{"formula": "orthorhombic NaBiO3 (sodium bismuth oxide)", "sg": "Pnna", "xc": "the learned potential PET-MAD, at its own relaxed structure and not DFT's", "V_atom (MLIP) [Å³ per atom]": 13.96, "machine-learning force field (MLFF) energy above rival phases [meV/atom]": 8, "measured": "NaBiO3 (R-3): volume = 14.31 Å³/atom (diffraction)"}
{"formula": "tetragonal Mg-W-Pt compound Mg2WPt3", "sg": "P4/mmm", "xc": "the learned potential PET-MAD, at its own relaxed structure and not DFT's", "V_atom (MLIP) [Å³ per atom]": 15.46, "E_f (MLIP) [eV per atom]": -0.658, "machine-learning force field (MLFF) energy above rival phases [meV/atom]": 48}
{"formula": "hexagonal Li2Ir2BC", "sg": "P63/mmc", "xc": "the learned potential PET-MAD, at its own relaxed structure and not DFT's", "V_atom (MLIP) [Å³ per atom]": 10.67, "E_f (MLIP) [eV per atom]": -0.236, "machine-learning force field (MLFF) energy above rival phases [meV/atom]": 142}